PBEsol predicts that HfZrAu₂ [P4mm, tetragonal] has an orientation-averaged ρλ product of 13.45 10⁻¹⁶ Ω m², a ρλ figure of merit for basal-plane transport of 12.09 10⁻¹⁶ Ω m², a ρλ along the c-axis of 17.37 10⁻¹⁶ Ω m², a Poisson's ratio from the Hill-averaged bulk and shear moduli of 0.307, a speed of sound (longitudinal, polycrystalline) of 4.073 km/s and an aggregate shear-wave velocity V_S of 2.150 km/s.

r2SCAN predicts that NbW3Mo6 [Amm2] has an electronic DOS in a window of about ±0.4 eV centered on the Fermi energy of 0.485 states/eV per atom and a highest Γ-point phonon frequency of the simulation cell of 270.9 1/cm.

r2SCAN+rVV10 gives GeIBr [Pmn2₁, orthorhombic] a calculated smallest direct gap of 2.060 eV.

HSE06 predicts that VGe2 [P6222] has an electronic DOS in a window of about ±0.4 eV centered on the Fermi energy of 0.365 states/eV per atom.

PET-OMAD-S (machine-learned potential) predicts that spinel In₅AgS₈ has a heat of formation of -0.56 eV per atom.

r2SCAN+D3(BJ) predicts that BiSbAs₂ [R3m, rhombohedral] (-1% [11̄00] uniaxial strain) has an electronic DOS in a window of about ±0.2 eV centered on the Fermi energy of 0.156 states/eV per atom, an E_strain of 0.620 meV atom⁻¹ and a uniaxial stress σ (positive in tension) of -0.707 GPa.

RS-DDH predicts that Sr₂GeO₄ [Fddd, orthorhombic] has a calculated E_gap of 6.61 eV.

PBEsol predicts that Sr₂SbI [R3̄m, rhombohedral] has a hole effective mass m_h* harmonically averaged over directions of 0.454 mₑ, a G_VRH of 14.40 GPa, a Young's modulus (Voigt–Reuss–Hill average) of 36.09 GPa, a single-crystal elastic constant C11 of 48.05 GPa and a single-crystal elastic constant C12 of 15.54 GPa.

Measurements on unstrained SnS (alpha-SnS, orthorhombic Pnma) find a smallest direct gap of 1.39 eV (single crystal, 27 K, spectroscopic ellipsometry). r2SCAN predicts that herzenbergite (SnS) (-3% (001) biaxial strain) has a calculated smallest direct gap of 1.377 eV.

PET-OMAD-S (machine-learned potential) predicts that In2GaBSb2P2 [Pmm2] has a cell volume per atom of 23.6 Å³/atom.

vdW-DF predicts that TiPt₂S₃Se₃ [P3m1, trigonal] has an electronic DOS in a window of about ±0.2 eV centered on the Fermi energy of 0.115 states/eV per atom.

r2SCAN predicts that Ta₂Pd [P4/nmm, tetragonal] has a lattice constant a of 3.294 Å, a lattice constant c of 9.350 Å, a ρ_calc of 15.33 g/cm3, a mean nearest-neighbour (NN) spacing of 2.747 Å and a d_min(Pd–any atom) of 2.711 Å.

Experiment gives GeBi2Te4 (R-3m) at ambient pressure a volume of 29.61 Å³/atom (diffraction). rev-vdW-DF2 predicts that GeBi2Te4 [R-3m] (at 1.5 GPa) has a cell volume per atom of 31.3 Å³/atom.

HSE06 gives B20 CoGe [P213] a cell volume per atom of 11.8 Å³/atom.

LDA predicts that MgBeSi₂As₄ [I4̄, tetragonal] has an electron band mass of 0.43 mₑ.

vdW-DF-C09 predicts that Zr2TiPt3GeSi2 [Imm2] has a calculated smallest direct gap of 1.418 eV.

SCAN+rVV10 predicts that CuPt-ordered InAlP₂ (-3% (0001) biaxial strain) has a cell volume per atom of 21.7 Å³/atom.

PBEsol predicts that Cs2Rb2BeAs2 [R-3m] has a cell volume per atom of 39.6 Å³/atom.

vdW-DF-C09 predicts that SrPb₂Bi [P4/mmm, tetragonal] (+0.8% (110) biaxial strain) has a cell volume per atom of 31.2 Å³/atom.

PBEsol gives MgTlAs [P4/nmm, tetragonal] (remark: doubtful: the gap is so narrow that the bands may be crossed or inverted) a calculated smallest direct gap of 0.617 eV.

PET-OMAD-S+D3(BJ) (machine-learned potential) predicts that In2Al5Sb4As3 [R3m] (at 1 GPa) has a lowest zone-center optical phonon frequency (negative if imaginary) of 24.42 1/cm.

HSEsol gives SbFeO3 [Pm] (remark: not the ground state; doubtful) an electron band mass of 2.06 mₑ.

PET-MAD-S 1.6 (machine-learned potential) predicts that ScAl₃N₄ [R3m, rhombohedral] (+1.5% (0001) biaxial strain) has an E_strain of 6.488 meV atom⁻¹ and an avg. in-plane stress (+ = tension) of 5.968 GPa.

r2SCAN+D3(BJ) predicts that InAg₆Al [P6̄m2, hexagonal] (remark: doubtful: it includes the strain energy of another functional's geometry) has a heat of formation of -0.03 eV per atom.

PBEsol gives CdLu₂SiO₆ [R3̄, rhombohedral] (remark: without LO-TO splitting) a highest Γ-point phonon frequency of 719 1/cm.

In the lab, unstrained As2Se1.5Te1.5 (alloy, amorphous) shows an optical gap of 0.94 eV (optical absorption edge). HSE06+D3(BJ) predicts that As₄Se₃Te₃ [Cm, monoclinic] (-3% (100) biaxial strain) has a calculated E_gap of 0.77 eV.

HSE06 predicts that ScInS₂ [R3̄m, rhombohedral] has a calculated smallest direct gap of 2.191 eV.

SCAN gives NbAu₄ [I4/m, tetragonal] (-1.6% [001] uniaxial strain) a calculated E_gap of 0.00 eV.

HSE06 predicts that GeSiCSn [Cc, monoclinic] (at p = 2.5 GPa) has a calculated E_gap of 0.45 eV.

PBEsol predicts that Ge₄S₂SeTe [Cm, monoclinic] has a calculated E_gap of 0.24 eV.

PET-OMat-S (machine-learned potential) predicts that Mo₂Sn₃Ge [Fmm2, orthorhombic] (using the Mo₂Sn₃Pb cell parameters) has a lowest zone-center optical phonon frequency (negative if imaginary) of 82.28 1/cm.

r2SCAN gives B₇NP₆ [I4̄m2, tetragonal] (-1.2% [001] uniaxial strain) a lowest zone-center optical phonon frequency (negative if imaginary) of -112.6 1/cm.